How well do first-principles methods describe FeSb2S4 (Pnma)?

### Volume
| source | value | notes |
|---|---|---|
| measured | 21.65 Å³/atom | diffraction |
| PET-MAD-S 1.6 (machine-learned potential) | 20.41 Å³/atom | calculated |